zinc nickel oxide (ZnNi$_{2}$O$_{4}$) [No. 141] was studied in r2SCAN meta-GGA, where its volume equals 9.8 Å³/atom.
Within r2SCAN meta-GGA, tantalum orthoborate (TaBO$_{4}$) [No. 31] is found to have a volume of 12.8 Å³/atom. Measurements on TaBO4 (I41/amd) find a volume of 8.82 Å³/atom (diffraction).
Within r2SCAN+rVV10, KZn2Sb2 [No. 139] is found to have a volume of 27.0 Å³/atom.
the Eu-Zn-Al compound EuZn$_{2}$Al$_{2}$ [No. 139] was studied in r2SCAN meta-GGA, where its largest atomic moment equals 6.78 μB, its magnetisation equals 0.00 T, its size of the spin polarisation at Fermi level equals 0.0 % and its lead of parallel spins over the best other order equals -18 meV per magnetic atom.
strontium silver phosphide (SrAgP) [No. 189] was studied in r2SCAN meta-GGA, where its density equals 5.61 g/cm³, its energy above competing phases equals 71 meV/atom, its cohesive energy equals 3.50 eV/atom and its states at Fermi level equals 0.00 per eV per atom.
sodium manganese fluoride (Na$_{2}$Mn$_{3}$F$_{12}$) [No. 148] was studied in PET-OMat, harmonic, on a structure that the potential relaxed and DFT didn't, where its lowest optical phonon at Γ (negative if imaginary) by a learned potential equals 81 cm⁻¹, its highest phonon at Γ without the LO shift by a learned potential equals 636 cm⁻¹, its lowest phonon among the waves that double the cell (negative if imaginary) by a learned potential equals 53 cm⁻¹, its most imaginary phonon (negative, or 0 if there is none) by a learned potential equals 0 cm⁻¹, its top of the phonon spectrum by a learned potential equals 636 cm⁻¹ and its mean phonon frequency by a learned potential equals 279 cm⁻¹.
Within r2SCAN meta-GGA, IrBC$_{3}$N$_{3}$ [No. 12] (without spin polarization) is found to have an energy of formation of 0.11 eV/atom.
titanium iron cobalt germanide (TiFeCoGe) [No. 129] was studied in r2SCAN meta-GGA, where its shear modulus equals 105 GPa and its Young's modulus equals 262 GPa.
Within r2SCAN meta-GGA, niobium(V) bromide (NbBr$_{5}$) [No. 12] is found to have a volume of 33.9 Å³/atom. Experimentally, NbBr5 (P-1) has a volume of 30.28 Å³/atom (215 K, diffraction).
Within HSE06 hybrid DFT, Hg$_{2}$BF$_{4}$ [No. 164] is found to have a calculated band gap of 0.34 eV.
cesium lead bismuth oxide (CsPb$_{2}$BiO$_{6}$) [No. 12] was studied in r2SCAN meta-GGA, where its energy of formation equals -1.13 eV/atom.
ZnGeN2 [Pmc21] was studied in DD-r2SCANH with spin-orbit coupling, where its calculated band gap equals 3.15 eV. Measurements on ZnGeN2 (Pna21) find a band gap of 3.4 eV (direct).
HgMo$_{6}$S$_{8}$ Chevrel phase was studied in r2SCAN meta-GGA, where its energy of formation equals -0.75 eV/atom.
Within r2SCAN+U+rVV10, CsTi$_{2}$ICl$_{4}$ [No. 12] is found to have a largest atomic moment of 1.50 μB, a magnetisation of 0.00 T and a lead of parallel spins over the best other order of -74.5 meV per magnetic atom.
C15 Laves phase BaPt$_{2}$ was studied in r2SCAN meta-GGA, where its density equals 13.74 g/cm³, its energy above competing phases equals -44 meV/atom, its cohesive energy equals 5.33 eV/atom and its states at Fermi level equals 0.46 per eV per atom.
CaSO4 [I41/a] was studied in DFT (PBE), where its density equals 3.17 g/cm³ and its cohesive energy equals 5.02 eV/atom. In the lab, CaSO4 (Cmcm) shows a cohesive energy of 2887.8 kJ/mol (298 K, standard enthalpy of atomisation). In the lab, CaSO4 (anhydrite, Cmcm) shows a density of 2970 kg/m³ (single crystal).